{"compound": "K2AgCl", "space_group": "No. 63", "method": "DFT-PBEsol", "Voigt–Reuss–Hill shear modulus [GPa]": 7.19, "E_VRH [GPa]": 18.39, "isotropic Poisson ratio (VRH)": 0.279, "isotropic aggregate VP [km/s]": 2.906, "isotropic aggregate VS [km/s]": 1.609, "Debye temperature from elastic wave velocities [K]": 166.2}
{"compound": "Si6C5Sn", "space_group": "P3m1", "system": "at 1 GPa", "method": "hybrid DFT (HSE06)", "theoretical band-gap energy [eV]": 0.00}
{"compound": "Cd2Sn4Se5Te", "space_group": "P3m1", "method": "PET-OMAD-S (machine-learned potential)", "remark": "without LO-TO splitting", "top zone-centre optical mode [cm-1]": 175}
{"compound": "HfW4Si3C8", "space_group": "No. 156", "system": "+3% biaxial strain in the (0001) plane", "method": "SevenNet-0 (machine-learned potential)", "remark": "doubtful: it relaxed to a cell whose proportions differ from the given one's by over 8%", "energy relative to the unstrained structure [meV per atom]": -37.39, "average in-plane stress (tensile positive) [GPa]": -11.14}
{"compound": "foordite tin niobate", "system": "-3.6% uniaxial strain along [100], other dimensions held", "measured": "unstrained SnNb2O6 (C2/c): optical gap = 2.3 eV (powder, diffuse reflectance)", "method": "hybrid DFT (HSE06)", "theoretical band-gap energy [eV]": 2.35}
{"compound": "Ga5N2PAs2", "space_group": "R3m", "method": "PET-MAD-S 1.6 (machine-learned potential)", "heat of formation [eV atom⁻¹]": -0.24}
{"compound": "GaB4P5", "space_group": "R3m", "system": "-1% biaxial strain in the (0001) plane", "method": "PET-OMat-S (machine-learned potential)", "energy relative to the unstrained structure [meV per atom]": 2.208, "average in-plane stress (tensile positive) [GPa]": -2.749}
{"compound": "K2TiN2", "space_group": "P-3m1", "system": "+2.4% biaxial strain in the (0001) plane", "method": "optB86b-vdW", "N(E) within ~0.2 eV of EF [states/eV per atom]": 0.490}
{"compound": "chalcopyrite silver aluminum disulfide", "space_group": "No. 122", "system": "+2% biaxial strain in the (100) plane", "method": "AM05", "energy relative to the unstrained structure [meV per atom]": 3.460, "average in-plane stress (tensile positive) [GPa]": 1.358}
{"compound": "Sn2BiSbTe5", "space_group": "No. 1", "system": "P1 order with 67% unlike pairs", "method": "BLYP", "remark": "doubtful: it includes the strain energy of another functional's geometry", "energy relative to the ordered Cm structure [meV per atom]": 4.917}
{"compound": "tungstic oxide", "space_group": "No. 129", "method": "DFT (LDA)", "remark": "doubtful", "harmonic mean of the directional hole effective masses [m_e]": 1.523}
{"compound": "Rh3In4", "space_group": "R-3m", "method": "mBEEF", "N(E) within ~0.2 eV of EF [states/eV per atom]": 0.492}
{"compound": "La2Ir3RhGe4", "space_group": "No. 115", "method": "r²SCAN+rVV10", "heat of formation [eV atom⁻¹]": -0.92}
{"compound": "indium mononitride", "space_group": "No. 187", "measured": "InN (P63mc): volume = 15.39 Å³/atom (diffraction)", "method": "DFT (r2SCAN)", "V/N [Å³/atom]": 13.1}
{"compound": "RuGaCl6", "space_group": "No. 148", "method": "SevenNet-l3i5 (machine-learned potential)", "C44 [GPa]": 28.11, "isotropic Poisson ratio (VRH)": 0.239, "isotropic aggregate VP [km/s]": 4.341, "isotropic aggregate VS [km/s]": 2.541, "Debye temperature from elastic wave velocities [K]": 301.1}
{"compound": "Ba2ZnSeO6", "space_group": "No. 166", "method": "DFT (r2SCAN)", "remark": "doubtful", "harmonic mean of the directional hole effective masses [m_e]": 2.096}